Crystal, Space group, Case, Functional, Remark, Result, expt.
tetragonal HgGaSeTe, "P4/mmm, No. 123", -, GGA-PBE, -, volume 25 Å³/atom, -
CuAu-ordered InGaSb₂, -, under biaxial strain of +1% in the (001) plane, DFT-LDA, without LO-TO splitting, maximum zone-center phonon frequency (no LO-TO splitting) 200 cm-1, -
hexagonal Sc₂H₃P₃O₉, "P6₃/m, No. 176", -, GGA-PBE, -, volume 15 Å³/atom, "volume = 13.52 Å³/atom (293 K, diffraction)"
hexagonal MoSeTe, "P-6m2, No. 187", sheared by +1.5% between the [11-20] and [0001] axes, rVV10, -, calculated lowest direct bandgap 0.476 eV, -
cubic LiTl₂InF₆, "Fm-3m, No. 225", "ε_[001] = -1%, uniaxial", GGA-PBE, -, total energy per atom referenced to zero strain 0.035 meV atom⁻¹; uniaxial stress (tension positive) -0.119 GPa, -
β-tin selenide, -, under biaxial strain of +1% in the (010) plane, DFT-LDA, -, total energy per atom referenced to zero strain 2.244 meV atom⁻¹; avg. in-plane stress (+ = tension) 1.393 GPa, -
orthorhombic TaNbO₅, "Pmc2₁, No. 26", -, r²SCAN, -, unit-cell parameter a 3.557 angstrom; unit-cell parameter b 5.584 angstrom; unit cell dimension c 12.16 angstrom; ρ_calc 4.867 g cm⁻³; mean nearest-neighbour (NN) spacing 1.855 angstrom, -
orthorhombic Ir₂PtCuAl₈, "C222, No. 21", "ε_[001] = -1.2%, uniaxial", GGA-PBEsol, -, unit-cell parameter a 5.250 angstrom; unit-cell parameter b 8.492 angstrom; unit cell dimension c 8.340 angstrom; ρ_calc 7.672 g cm⁻³; mean nearest-neighbour (NN) spacing 2.570 angstrom; shortest bond length from Pt to its first coordination sphere 2.581 angstrom, -